Calculated properties

[PBE] α-Ta5Si3 [I4/mcm], antimony substitutional on silicon (Sb_{Si}) (9-fold site), 16.7% Sb: density of states within about 0.4 eV of the Fermi level = 0.435 states/eV per atom
[rVV10] WMo3SeTe7 [P3m1], chlorine substitutional on tellurium (Cl_{Te}) (site 5 of 7), 1 in 28 (remark: doubtful): net spin moment of the cell = 0.109 μB, largest spin moment on one atom = 0.016 μB
[PW91] α-quartz SiO2 (0001) [P3221], 9.1 Å film: theoretical smallest direct gap = 3.950 eV [experimental value: bulk SiO2 (P42/mnm): optical gap = 8.75 eV (single crystal, 290 K, optical absorption threshold)]
[AM05] diamond cubic Si [Fd-3m], (111) surface, 12.6 Å film, hydrogen-capped: ionization potential = 4.67 eV